Relaxed structures from a DFT study of interstitial Co in MgAl2O4 (Fd-3m)

They can include metastable forms and reference structures, such as a clean host or a free molecule. Learned potentials proposed many of the starting structures, and made any amorphous part.

A periodic cell (Al24CoMg12O48, atomic moments summing to 1 μB), relaxed in r2SCAN with forces of up to 0.13 eV/Å left:
85
Lattice="-8.0847 -4.0424 4.0424 -4.0424 4.0424 8.0847 -4.0424 8.0847 -4.0424" pbc="T T T"
Al -4.038 6.033 -1.998
Al -6.071 8.065 -1.997
O -5.945 6.155 -1.897
O -9.942 3.875 -0.153
O -4.137 6.151 -0.091
O -5.939 7.958 -0.098
Al -2.016 2.009 0.005
Al -8.039 4.021 -0.011
Al -6.044 6.055 0.004
O -3.916 1.898 0.125
O -6.13 4.156 0.086
O -7.956 5.948 0.121
Mg -11.166 4.787 0.926
Mg -7.054 1.023 1.03
Mg -7.019 9.105 0.989
O -3.934 0.089 1.94
O -10.205 1.921 1.896
O -2.13 1.891 1.927
O -7.868 4.092 1.879
O -6.145 5.944 1.91
Al -4.021 2.008 2.033
Al -6.004 4.042 1.996
Al -8.053 5.99 2.027
O -8.212 -0.104 2.11
O -5.91 2.153 2.102
O -4.106 3.927 2.138
O -12.257 3.872 2.159
O -9.881 5.657 2.198
O -8.084 7.977 2.182
Al -9.802 8.457 2.298
Mg -9.141 3.15 2.968
Mg -5.026 7.05 3.036
Mg -5.091 -1.006 3.088
O -8.224 -2.008 3.905
O -10.024 -0.11 3.876
Al -8.181 0.195 3.944
O -5.913 3.954 3.919
O -8.156 6.159 3.946
O -6.268 0.233 4.012
Al -6.082 2.081 3.99
O -4.152 2.123 3.952
Al -4.011 4.039 4.044
Al -10.084 6.013 4.045
O -7.996 2.062 4.107
Al -12.116 4.023 4.069
O -9.881 8.009 4.057
Al -7.99 8.034 4.12
O -7.955 9.991 4.142
O -10.231 4.108 4.229
O -11.997 5.953 4.157
O -6.132 8.178 4.165
Mg -11.074 1.01 5.069
Mg -7.059 5.017 5.059
Mg -11.122 9.111 5.084
Co -6.918 -1.104 5.499
O -8.294 0.27 5.814
O -6.181 2.041 5.961
Al -8.155 2.086 6.037
O -3.898 4.137 5.951
O -12.032 4.165 5.979
O -10.201 5.953 5.962
Al -14.114 8.071 6.046
O -7.935 8.179 5.975
Al -10.126 4.057 6.103
Al -12.105 6.061 6.058
Al -6.056 8.068 6.052
O -10.045 2.185 6.209
O -8.207 3.958 6.201
O -14.008 6.158 6.162
O -5.949 6.153 6.162
O -12.212 7.964 6.166
Mg -9.071 -1.011 7.048
Mg -5.019 3.111 7.109
Mg -9.068 7.055 7.078
O -8.188 2.122 7.966
O -9.987 3.938 8.012
O -12.202 6.153 7.963
Al -10.099 2.023 8.101
Al -8.087 4.034 8.111
Al -14.107 6.037 8.066
O -10.189 0.1 8.198
O -12.001 1.905 8.213
O -6.182 4.135 8.226
O -10.198 1.902 10.007
Al -12.114 2.008 10.112

A periodic cell (Al24CoMg12O48, atomic moments summing to 1 μB), relaxed in r2SCAN with forces of up to 0.12 eV/Å left:
85
Lattice="-8.0847 -4.0424 4.0424 -4.0424 4.0424 8.0847 -4.0424 8.0847 -4.0424" pbc="T T T"
Al -4.037 6.069 -2.023
O -5.919 6.218 -1.948
O -10.042 3.94 -0.19
Al -6.089 6.163 -0.064
O -4.14 6.214 -0.097
O -5.936 8.021 -0.132
Al -2.017 2.004 -0.028
Al -8.142 4.174 -0.046
O -6.13 4.327 0.013
O -3.932 1.888 0.095
O -7.996 6.057 0.064
Mg -11.061 5.062 1.018
Mg -7.068 9.09 1.02
Co -7.319 2.796 1.785
O -8.455 4.32 1.822
O -3.846 0.041 1.866
O -10.242 1.893 1.915
O -2.117 1.9 1.882
Al -5.828 4.298 1.948
O -6.221 6.045 1.895
Al -1.97 0.013 1.973
Al -4.026 1.93 2.002
Al -8.177 6.123 2.003
O -8.224 -0.176 2.126
O -4.087 3.896 2.086
O -12.2 3.952 2.131
O -8.216 8.008 2.144
O -5.858 1.654 2.178
O -10.075 6.263 2.17
Mg -5.098 -0.93 2.97
Mg -5.062 7.104 3.034
Mg -9.228 3.019 3.109
O -8.193 -1.942 3.924
O -9.997 -0.136 3.909
O -4.118 2.114 3.917
O -5.901 3.925 3.877
O -8.209 6.193 3.925
Al -8.086 -0.028 4.046
Al -6.044 1.964 4.028
Al -4.014 4.004 4.035
Al -12.128 4.077 4.05
O -9.996 8.01 3.963
Al -10.119 6.102 4.061
Al -8.094 8.1 4.052
O -7.97 10.003 4.149
O -6.198 0.063 4.208
O -7.991 1.894 4.167
O -10.243 4.194 4.19
O -12.025 5.977 4.178
O -6.173 8.202 4.154
Mg -11.077 1.01 5.006
Mg -7.071 5.03 4.998
Mg -11.109 9.125 5.069
O -6.169 1.923 5.936
O -3.929 4.136 5.917
O -8.005 0.12 5.961
Al -8.081 2.015 6.046
O -12.013 4.169 5.982
O -10.22 5.969 5.976
O -7.98 8.191 5.959
Al -6.099 0.029 6.091
O -9.991 2.122 6.137
O -8.179 3.922 6.135
Al -10.092 4.047 6.052
Al -12.12 6.08 6.074
O -5.967 6.143 6.146
Al -6.078 8.063 6.053
O -14.022 6.164 6.17
O -12.238 7.995 6.169
Mg -9.089 -1.033 7.056
Mg -5.035 3.023 7.053
Mg -9.108 7.086 7.096
O -8.176 2.108 7.942
O -9.942 3.868 7.913
Al -10.085 1.983 8.042
Al -8.045 4.016 8.048
O -12.234 6.172 7.996
O -6.145 4.152 8.149
Al -14.157 6.08 8.086
O -10.206 0.091 8.174
O -12.014 1.898 8.151
Mg -11.147 4.78 8.984
O -10.222 1.916 9.954
Al -10.109 -0.007 10.077
Al -12.141 1.984 10.096

A periodic cell (Al24CoMg12O48, atomic moments summing to 1 μB), relaxed in r2SCAN with forces of up to 0.13 eV/Å left:
85
Lattice="-8.0847 -4.0424 4.0424 -4.0424 4.0424 8.0847 -4.0424 8.0847 -4.0424" pbc="T T T"
Al -4.037 6.076 -2.053
O -5.947 6.185 -1.954
O -10.006 3.933 -0.189
Al -8.089 4.031 -0.067
Al -6.07 6.023 -0.08
O -4.143 6.184 -0.143
O -5.929 7.965 -0.089
Al -2.058 2.05 0.033
O -6.196 4.121 0.016
O -7.992 5.935 0.03
O -3.941 1.878 0.092
Mg -7.135 0.92 0.943
Mg -7.114 9.145 0.911
Mg -11.07 5.031 1.015
O -7.996 4.127 1.835
O -6.213 5.891 1.787
O -3.914 0.087 1.884
O -10.205 1.941 1.89
O -2.139 1.89 1.915
Al -6.083 3.982 1.937
Al -2.014 0.003 1.991
Al -4.081 1.98 1.963
O -4.204 3.819 1.991
Al -8.084 6.035 1.96
Al -10.056 8.1 1.991
Al -10.121 0.076 2.142
O -5.995 2.056 2.062
O -12.231 3.937 2.098
O -9.964 6.194 2.081
O -8.113 7.966 2.092
O -8.194 -0.012 2.285
Mg -5.334 7.397 2.499
Mg -5.053 -1.006 2.982
Mg -9.043 3.012 3.017
O -5.973 3.872 3.84
O -4.17 2.13 3.859
Al -4.047 4.04 3.902
O -8.184 6.178 3.881
O -9.951 7.993 3.89
O -8.198 -1.903 4.01
O -10.015 -0.068 4.032
Al -6.059 2.002 3.979
Al -12.068 4.06 3.968
Al -10.069 6.076 3.99
Al -8.067 8.084 4.029
Al -8.091 0.051 4.114
O -6.142 0.099 4.145
O -10.164 4.175 4.074
O -11.973 5.976 4.076
O -6.173 8.208 4.136
O -7.953 10.009 4.117
O -7.927 1.931 4.158
Co -5.075 6.478 4.524
Mg -7.033 5.056 4.979
Mg -11.098 9.094 5.003
Mg -11.178 1.084 5.163
O -11.926 4.21 5.843
O -6.108 1.917 5.922
O -3.906 4.179 5.895
O -10.17 5.978 5.892
O -7.975 8.236 5.94
O -7.92 0.134 5.967
Al -8.007 2.06 6.035
Al -10.037 4.058 5.998
Al -12.074 6.085 5.993
O -9.855 2.172 6.053
O -8.125 3.966 6.143
O -14.017 6.119 6.118
O -12.237 7.968 6.101
O -6.095 6.271 6.252
Mg -9.071 -1.012 7.014
Mg -5.024 3.061 7.04
Mg -9.052 7.058 7.045
O -11.867 1.793 7.504
O -8.164 2.14 7.936
O -9.97 3.927 7.908
O -12.24 6.165 7.911
Al -10.09 2.021 7.951
Al -8.064 4.04 8.044
O -10.19 0.08 8.14
Al -14.138 6.078 8.052
O -6.148 4.165 8.172
O -10.206 1.926 9.912
Al -10.092 -0.021 10.014
Al -11.995 2.038 10.312

A periodic cell (Al52CoMg26O104, charge +4, atomic moments summing to 1 μB), relaxed in r2SCAN:
183
Lattice="12.1271 4.0424 0 4.0424 0 12.1271 0 -12.1271 4.0424" pbc="T T T"
Mg 9.091 1.009 1.011
O 1.908 -2.136 1.913
O 9.966 -2.12 1.896
O 12.247 0.092 1.906
Al 2.024 -4.053 2.018
Al 8.065 -1.987 2.048
O 4.092 0.142 1.962
Al 12.13 1.99 1.999
O 3.928 -4.169 2.142
O 6.164 -1.896 2.12
O 7.952 -0.105 2.125
Al 6.019 0.029 2.077
O 10.22 2.112 2.133
Mg 7.042 -5.046 3.034
Mg 11.121 -1.022 3.021
Mg 3.007 -1.027 3.051
O 6.144 -8.197 3.93
O 3.917 -5.981 3.938
O 11.995 -5.944 3.936
O 2.11 -4.18 3.932
O 10.222 -4.161 3.939
Al 12.109 -4.066 3.889
O 7.959 -1.907 3.937
O 12.01 2.077 3.925
Al 8.053 -8.103 4.029
Al 2.024 -6.068 4.029
Al 10.06 -6.11 3.978
O 6.16 -0.108 3.953
Al 10.094 1.982 4.038
Al 6.015 -10.066 4.075
O 9.966 -8.021 4.109
O 8.154 -6.191 4.113
Al 4.026 -4.055 4.05
Al 6.042 -2.023 4.054
Al 8.076 -0.009 4.058
O 1.839 0.133 4.135
O 4.092 -10.173 4.192
O 1.839 -8.014 4.176
O 5.938 -3.934 4.159
O 12.199 -2.207 4.18
O 4.132 -2.14 4.161
O 10.003 0.075 4.159
O 8.209 1.891 4.162
Mg 1.014 -11.123 5.04
Mg 9.085 -3.019 5.041
Mg 5.046 -7.077 5.065
Mg 5.047 1.017 5.075
Mg 13.147 0.981 5.056
O 9.892 -6.279 5.842
O 8.157 -8.014 5.933
O 1.891 -6.193 5.942
O 5.904 -10.182 6.001
Al 10.066 -8.151 6.019
Al 2.057 -8.07 6.023
Al 8.028 -6.1 6.021
Al 6.026 -4.046 6.049
O 4.122 -3.948 5.96
O 5.939 -2.145 5.967
Al 12.136 -1.996 6.036
O 8.213 0.089 5.974
O 10.021 1.888 5.955
Al 4.023 -10.092 6.089
Al 4.022 -2.033 6.065
Al 10.104 -0.007 6.054
Al 8.093 2.01 6.072
Al 14.14 4.03 6.076
O 2.095 -9.959 6.22
O 3.895 -8.163 6.238
O 12.004 -8.176 6.189
O 6.164 -5.954 6.183
O 7.993 -4.157 6.185
O 2.091 -1.905 6.172
O 10.248 -1.933 6.193
O 3.904 -0.116 6.156
O 12.042 -0.145 6.215
O 12.236 -3.931 6.269
Mg 10.92 -5.276 6.896
Mg 7.086 -9.12 7.093
Mg 3.01 -5.075 7.098
Mg 7.069 -1.025 7.071
O 3.897 -9.943 8.019
O 1.963 -8.183 8.016
O 10.228 -8.184 7.961
O 8.011 -5.931 7.966
O 6.139 -4.155 7.973
O 12.082 -2.057 8.028
O 3.907 -1.905 7.973
O 10.269 -0.144 7.992
Al 2.056 -10.148 8.117
Al 12.107 -8.228 8.071
Al 4.135 -8.063 8.119
Al 6.066 -6.071 8.09
Al 7.96 -4.052 8.061
Al 10.093 -1.997 8.061
Al 4.036 0.001 8.069
Al 12.15 0.085 8.078
Al 14.145 2.036 8.09
O 5.99 -7.971 8.2
O 4.157 -6.188 8.197
O 12.246 -5.884 8.217
Co 12.315 -3.954 8.186
O 10.33 -3.928 8.199
O 8.252 -2.185 8.182
O 5.955 0.098 8.187
O 14.026 0.118 8.208
O 12.215 1.915 8.226
Mg 9.096 -7.087 9.107
Mg 5.041 -3.005 9.088
Mg 9.095 1.015 9.081
O 12.196 -7.949 9.939
O 8.249 -3.94 9.935
O 4.165 -7.973 9.992
O 5.972 -6.173 9.987
O 14.02 -6.188 10
Mg 12.512 -2.161 9.956
O 10.11 -2.139 9.989
O 12.23 -0.053 9.998
O 4.141 0.1 9.983
O 14 1.891 10.008
Al 6.094 -8.089 10.118
Al 4.064 -6.06 10.108
Al 12.139 -6.098 10.147
Al 10.083 -4.063 10.133
O 12.082 -4.095 10.059
Al 8.087 -2.005 10.117
Al 6.06 -0.002 10.089
Al 14.225 0.035 10.127
Al 12.104 2.034 10.132
O 6.187 -9.998 10.208
O 7.997 -8.204 10.217
O 10.25 -5.93 10.204
O 3.968 -4.134 10.22
O 6.203 -1.921 10.201
O 14.329 -1.876 10.247
O 8.001 -0.118 10.216
O 10.204 2.106 10.23
Mg 3.02 -9.076 11.105
Mg 11.108 -9.093 11.113
Mg 7.079 -5.047 11.105
Mg 15.162 3.009 11.102
Mg 10.92 -0.862 11.264
O 7.984 -10.004 12.012
O 6.19 -8.204 12.008
O 14.225 -8.194 12.013
O 3.967 -5.95 12.026
O 12.037 -5.905 11.997
O 10.264 -4.124 11.988
O 8.003 -1.911 12.008
O 6.168 -0.117 12.005
O 14.284 -0.094 12.033
O 11.98 2.099 12.016
Al 6.066 -10.114 12.114
Al 8.092 -8.091 12.12
Al 10.096 -6.071 12.135
Al 4.076 -4.042 12.13
O 12.229 -2.123 12.082
Al 6.072 -2.028 12.128
O 4.143 -10.224 12.211
O 10.011 -7.963 12.23
O 8.207 -6.161 12.22
Al 12.139 -4.041 12.222
O 5.98 -3.928 12.236
O 14.016 -3.914 12.235
O 4.165 -2.134 12.232
Al 14.225 -1.994 12.158
Al 8.032 0.03 12.161
O 9.893 0.192 12.33
Mg 5.085 -7.081 13.108
Mg 13.118 -7.084 13.145
Mg 9.084 -3.044 13.16
O 5.94 -10.221 14.029
O 8.193 -7.973 14.025
O 9.998 -6.164 14.02
Al 4.033 -10.132 14.106
Al 10.092 -8.087 14.146
Al 8.083 -6.07 14.146
Al 14.134 -4.039 14.137
O 12.216 -3.894 14.05
O 3.917 -8.198 14.197
O 14.241 -5.944 14.237
O 11.993 -8.206 14.255
O 6.166 -5.978 14.268
Mg 7.057 -9.089 15.132

A periodic cell (Al24CoMg12O48, charge +4, net moment 1 μB), relaxed in HSE06 with forces of up to 0.13 eV/Å left:
85
Lattice="-8.0847 -4.0424 4.0424 -4.0424 4.0424 8.0847 -4.0424 8.0847 -4.0424" pbc="T T T"
Al -2.039 4.061 -2.005
Al -4.051 6.101 -2.014
O -6.008 6.208 -1.93
O -9.956 3.939 -0.099
O -4.189 6.252 -0.109
O -6.228 7.987 -0.114
Al -2.074 2.054 0.019
Al -8.069 3.946 0.013
Al -6.03 6.067 0.026
O -4.004 1.883 0.143
O -6.206 4.203 0.092
O -7.983 6.198 0.088
Mg -7.04 0.969 1.041
Mg -11.087 5.079 0.993
Mg -7.642 9.892 1.799
O -10.253 1.941 1.899
O -2.185 1.935 1.914
O -7.974 4.169 1.872
O -6.176 5.94 1.905
O -8.145 7.993 1.878
Al -2.012 0.066 2.038
Al -4.067 2.062 2.002
Al -6.064 4.045 2.019
Al -8.062 6.03 2.036
Al -10.117 8.026 2
O -5.954 2.151 2.133
O -9.945 6.157 2.124
Mg -4.487 -1.8 2.24
O -8.224 -0.089 2.163
O -3.983 0.099 2.162
O -4.155 3.923 2.167
O -12.28 3.968 2.154
Mg -9.062 3.004 3.013
Mg -5.089 7.122 2.998
O -9.869 7.942 3.841
O -8.236 -1.92 3.939
O -10.061 -0.096 3.942
O -5.924 3.889 3.947
O -8.125 6.208 3.895
Al -8.193 -0.03 4.039
Co -4.043 0.004 4.041
O -4.146 1.894 3.951
Al -6.099 2.025 4.012
Al -12.022 4.08 4.042
Al -4.061 4.145 4.026
Al -10.055 6.038 4.02
O -7.973 9.991 3.989
O -7.94 1.84 4.147
O -10.153 4.145 4.138
O -11.978 5.97 4.141
Al -8.033 8.064 4.133
O -5.9 0.105 4.153
O -6.178 8.22 4.167
Mg -10.936 8.98 4.941
Mg -7.053 5.05 5.034
Mg -11.152 1.046 5.068
O -7.934 0.081 5.926
O -3.949 3.947 5.924
O -11.991 4.138 5.918
O -10.191 5.967 5.924
O -6.122 1.884 5.969
Al -10.091 4.031 6.043
Al -12.096 6.017 6.042
O -8.011 8.249 5.968
Al -8.079 1.99 6.053
O -9.961 2.108 6.182
O -8.16 3.885 6.155
O -13.929 6.227 6.193
O -5.981 6.168 6.199
O -12.223 8.187 6.199
Mg -9.127 -1.03 7.088
Mg -9.119 7.085 7.089
Mg -5.236 3.155 7.183
O -9.993 3.914 7.956
Al -8.139 4.07 7.99
O -12.176 6.156 7.956
Al -10.175 2.011 8.051
O -8.199 2.143 8.134
Al -14.082 6.081 8.114
O -10.258 0.11 8.18
O -12.08 1.935 8.21
O -6.304 4.192 8.282
O -10.328 1.865 9.973
Al -10.107 0.004 10.104
Al -12.16 2.075 10.123

A periodic cell (Al24CoMg12O48, charge +3), relaxed in HSE06:
85
Lattice="-8.0847 -4.0424 4.0424 -4.0424 4.0424 8.0847 -4.0424 8.0847 -4.0424" pbc="T T T"
Al -2.036 4.054 -2.024
Al -4.037 6.101 -2.004
Al -6.051 8.112 -1.997
O -5.926 6.2 -1.934
O -9.95 3.989 -0.113
O -4.161 6.231 -0.102
O -6.06 7.997 -0.104
Al -2.075 2.039 0.018
Al -8.063 3.978 -0.012
Al -6.019 6.074 -0.003
O -4.004 1.872 0.137
O -6.2 4.2 0.086
O -7.949 6.228 0.105
Co -7.936 8.168 0.078
Mg -7.068 0.992 1.011
Mg -11.101 5.064 1.032
Mg -7.679 9.928 1.828
O -10.233 1.942 1.898
O -2.164 1.928 1.901
O -7.978 4.184 1.866
O -6.169 5.943 1.901
Al -4.054 2.044 2.002
Al -6.066 4.05 2.008
Al -8.055 6.056 2.04
O -8.137 8.026 1.985
Al -10.117 8.059 2.035
O -8.197 -0.126 2.149
O -5.952 2.131 2.132
O -4.159 3.909 2.14
O -12.259 3.965 2.143
O -9.951 6.193 2.123
O -3.944 0.109 2.192
Mg -5.248 -1.225 2.848
Mg -9.076 3.033 3.021
Mg -5.086 7.123 2.991
O -8.21 -1.933 3.917
O -10.047 -0.111 3.926
O -5.939 3.895 3.927
O -8.157 6.222 3.903
O -9.934 7.997 3.899
Al -8.187 -0.029 4.034
Al -6.091 2.03 4.011
O -4.127 1.989 3.965
Al -4.052 4.09 4.008
Al -10.085 6.067 4.036
O -7.956 10.017 3.999
O -7.942 1.847 4.132
Al -12.105 4.089 4.059
O -10.188 4.165 4.132
O -11.986 5.977 4.144
Al -8.059 8.088 4.104
O -5.901 0.1 4.15
O -6.174 8.218 4.17
Mg -7.073 5.054 5.014
Mg -11.074 9.096 5.037
Mg -11.15 1.029 5.054
O -7.938 0.083 5.903
O -6.102 1.897 5.946
O -3.962 3.963 5.931
O -11.994 4.164 5.942
O -10.189 5.957 5.939
Al -10.106 4.041 6.029
Al -12.098 6.064 6.048
Al -14.1 8.072 6.038
O -7.985 8.243 5.959
Al -8.087 2 6.051
O -9.986 2.119 6.149
O -8.179 3.907 6.135
O -5.988 6.15 6.193
O -13.958 6.212 6.207
O -12.209 8.029 6.183
Mg -9.107 -1.035 7.073
Mg -9.11 7.091 7.072
Mg -5.244 3.146 7.201
Al -10.146 1.988 8.02
O -8.198 2.129 7.976
O -9.996 3.898 7.981
Al -8.14 4.039 7.994
O -12.198 6.171 7.981
Al -14.081 6.088 8.113
O -10.245 0.09 8.16
O -12.087 1.898 8.177
O -6.307 4.185 8.281
O -10.356 1.807 9.903
Al -12.204 2.004 10.08

A periodic cell (Al24CoMg12O48, charge +2, net moment 3 μB), relaxed in HSE06 with forces of up to 0.14 eV/Å left:
85
Lattice="-8.0847 -4.0424 4.0424 -4.0424 4.0424 8.0847 -4.0424 8.0847 -4.0424" pbc="T T T"
Al -4.022 6.084 -2.033
O -5.917 6.182 -1.959
Al -6.021 8.1 -2.022
O -9.963 3.972 -0.124
O -4.122 6.178 -0.132
O -5.899 7.957 -0.139
Al -2.064 2.06 0.018
Al -8.068 4.042 -0.026
Al -5.995 6.038 -0.03
O -3.985 1.913 0.13
O -6.178 4.176 0.085
O -7.964 6.069 0.078
Co -7.749 8.218 0.127
Mg -7.083 1.009 1.005
Mg -11.095 5.066 1.007
Mg -7.736 9.943 1.847
O -10.22 1.932 1.88
O -2.161 1.924 1.918
O -7.976 4.166 1.875
O -6.171 5.948 1.881
O -3.966 0.104 2.042
Al -4.062 2.048 1.999
Al -6.072 4.049 2.006
Al -8.068 6.041 2.027
Al -10.142 8.061 2.038
O -8.198 -0.121 2.138
O -5.966 2.135 2.134
O -12.22 3.939 2.097
O -4.166 3.926 2.13
O -9.966 6.187 2.119
O -8.172 8.011 2.077
Mg -5.24 -1.158 2.898
Mg -9.087 3.034 3.019
Mg -5.079 7.106 2.991
O -8.214 -1.929 3.919
O -10.005 -0.102 3.923
O -5.97 3.919 3.922
O -8.17 6.194 3.906
O -9.965 7.978 3.913
Al -8.103 -0.012 4.041
Al -6.112 2.037 4.017
O -4.162 2.089 3.959
Al -12.098 4.057 4.043
Al -4.069 4.068 4.009
Al -10.09 6.06 4.039
O -7.962 10.019 3.998
O -6.116 0.094 4.143
O -10.192 4.156 4.141
O -11.983 5.958 4.139
Al -8.069 8.073 4.06
O -7.969 1.898 4.163
O -6.171 8.212 4.154
Mg -7.091 5.05 5.04
Mg -11.093 9.09 5.035
Mg -11.119 1.014 5.054
O -3.968 3.988 5.95
O -11.99 4.155 5.943
O -10.195 5.953 5.941
O -7.974 8.229 5.929
O -7.967 0.108 5.953
O -6.091 1.907 5.958
Al -12.11 6.058 6.043
Al -14.106 8.075 6.042
Al -8.102 2.016 6.074
Al -10.102 4.045 6.053
O -9.997 2.129 6.17
O -8.184 3.918 6.188
O -13.985 6.197 6.186
O -5.983 6.159 6.188
O -12.218 8.004 6.161
Mg -9.111 -1.033 7.095
Mg -9.098 7.089 7.053
Mg -5.247 3.161 7.212
Al -10.148 1.998 8.044
O -8.204 2.135 7.988
O -10.011 3.907 7.991
O -12.205 6.19 7.967
Al -8.144 4.051 8.095
Al -14.078 6.084 8.096
O -10.252 0.099 8.174
O -12.081 1.89 8.189
O -6.281 4.216 8.274
O -10.332 1.826 9.933
Al -12.194 2.007 10.088
Al -14.149 4.051 10.096

A periodic cell (Al24CoMg12O48, charge +1, net moment 2 μB), relaxed in HSE06 with forces of up to 0.11 eV/Å left:
85
Lattice="-8.0847 -4.0424 4.0424 -4.0424 4.0424 8.0847 -4.0424 8.0847 -4.0424" pbc="T T T"
Al -4.027 6.081 -2.036
O -5.92 6.174 -1.969
Al -6.042 8.101 -2.005
O -5.869 7.934 -0.158
O -9.966 3.961 -0.12
O -4.116 6.161 -0.141
Al -2.056 2.057 0.016
Al -8.062 4.054 -0.017
Al -6.018 6.062 -0.025
O -3.971 1.929 0.117
O -6.167 4.171 0.091
O -7.971 5.988 0.078
Co -7.792 8.242 0.143
Mg -7.08 1.011 1.003
Mg -11.098 5.063 0.999
Mg -7.689 9.877 1.785
O -3.971 0.111 1.949
O -10.216 1.927 1.882
O -2.158 1.932 1.914
O -7.976 4.16 1.891
O -6.175 5.95 1.888
Al -4.062 2.042 2.009
Al -6.075 4.053 2.003
Al -8.073 6.054 2.014
Al -10.134 8.056 2.04
O -8.199 -0.116 2.133
O -5.972 2.14 2.126
O -12.212 3.928 2.08
O -4.169 3.941 2.122
O -9.982 6.175 2.123
O -8.203 7.982 2.143
Mg -5.188 -1.116 2.931
Mg -9.091 3.036 3.022
Mg -5.078 7.101 2.991
O -8.211 -1.925 3.919
O -9.999 -0.101 3.919
O -4.187 2.156 3.935
O -5.98 3.941 3.919
O -8.186 6.176 3.919
O -9.988 7.967 3.932
Al -8.097 -0.007 4.042
Al -6.104 2.044 4.014
Al -12.116 4.046 4.035
Al -4.071 4.065 4.008
Al -10.098 6.055 4.04
O -7.956 10.008 4
O -6.169 0.103 4.148
O -10.202 4.15 4.146
O -11.989 5.953 4.141
Al -8.078 8.063 4.052
O -7.974 1.909 4.171
O -6.166 8.205 4.154
Mg -11.116 1.011 5.048
Mg -7.093 5.052 5.047
Mg -11.105 9.09 5.04
O -11.991 4.15 5.947
O -10.197 5.949 5.946
O -7.972 8.222 5.922
O -7.974 0.113 5.962
O -6.098 1.909 5.959
O -3.955 4.005 5.953
Al -12.107 6.056 6.044
Al -8.099 2.019 6.078
Al -10.105 4.042 6.056
Al -14.108 8.085 6.053
O -10 2.128 6.171
O -8.187 3.922 6.189
O -13.972 6.205 6.196
O -5.973 6.164 6.182
O -12.22 7.994 6.163
Mg -9.115 -1.035 7.101
Mg -9.099 7.095 7.053
Mg -5.215 3.146 7.204
O -8.201 2.133 7.984
O -10.014 3.912 7.984
O -12.207 6.191 7.969
Al -10.136 2.006 8.053
Al -8.134 4.057 8.102
Al -14.085 6.082 8.098
O -10.242 0.111 8.183
O -12.067 1.895 8.196
O -6.256 4.218 8.256
O -10.305 1.851 9.953
Al -12.178 2.011 10.095
Al -14.146 4.05 10.092

A periodic cell (Al24CoMg12O48, net moment 1 μB), relaxed in HSE06 with forces of up to 0.11 eV/Å left:
85
Lattice="-8.0847 -4.0424 4.0424 -4.0424 4.0424 8.0847 -4.0424 8.0847 -4.0424" pbc="T T T"
Al -4.028 6.05 -2.056
O -5.933 6.168 -1.956
O -5.888 7.938 -0.178
Al -2.02 1.978 -0.055
O -9.972 3.938 -0.098
Al -6.045 6.072 -0.061
O -4.119 6.156 -0.148
Al -8.066 4.052 -0.013
O -6.143 4.186 0.05
O -3.916 1.893 0.084
O -7.956 5.949 0.105
Mg -7.082 0.988 0.972
Mg -11.116 5.075 0.978
Mg -6.789 8.989 1.101
O -2.076 1.867 1.807
O -3.923 0.113 1.892
O -10.208 1.893 1.885
Al -5.978 4.144 1.904
O -7.928 4.151 1.909
O -6.135 5.994 1.853
Al -1.988 -0.015 1.958
Al -3.971 2.014 2.008
O -5.959 2.223 1.986
Al -8.07 6.061 2.016
O -8.176 -0.111 2.14
O -12.194 3.912 2.099
O -4.113 3.945 2.1
Al -10.288 7.952 2.133
O -9.996 6.097 2.198
O -8.134 7.931 2.153
Mg -9.178 3.081 2.965
Mg -5.023 7.044 3.046
Mg -5.047 -0.981 3.068
Al -6.432 2.325 3.715
O -3.631 2.197 3.848
O -5.951 4.045 3.837
O -8.237 -1.969 3.894
O -10.007 -0.138 3.896
O -8.177 6.151 3.935
Al -12.097 4.021 4.018
Al -3.963 4.028 4.035
O -10.001 7.897 3.979
Al -8.067 8.068 4.03
Al -8.128 -0.081 4.07
O -8.093 1.908 4.131
Al -10.086 6.018 4.082
O -6.141 8.189 4.137
O -7.953 9.975 4.133
O -10.214 4.131 4.177
O -12.017 5.931 4.164
O -6.308 -0.183 4.3
Co -4.973 1.258 4.707
Mg -11.073 1.014 5.022
Mg -11.115 9.095 5.026
Mg -7.079 5.062 5.068
O -3.922 4.137 5.937
O -7.956 8.18 5.927
O -8.125 0.054 5.99
O -12.026 4.143 5.952
O -10.198 5.921 5.971
Al -8.127 1.969 6.123
Al -10.106 4.016 6.076
Al -12.091 6.068 6.074
O -5.941 6.171 6.135
Al -14.121 8.108 6.076
O -6.3 1.752 6.181
O -10.011 2.13 6.192
O -8.188 3.897 6.157
O -13.972 6.204 6.21
O -12.204 7.98 6.181
Mg -5.049 2.965 7.023
Mg -9.214 -1.093 7.134
Mg -9.071 7.067 7.057
O -8.228 2.143 8.013
O -9.991 3.933 7.969
O -12.211 6.189 7.979
Al -10.097 2.037 8.122
Al -8.076 4.028 8.074
O -6.176 4.108 8.141
Al -14.127 6.065 8.083
O -10.154 0.179 8.231
O -11.993 1.9 8.202
O -10.215 1.928 10.031
Al -12.115 2.007 10.102
Al -14.13 4.031 10.085
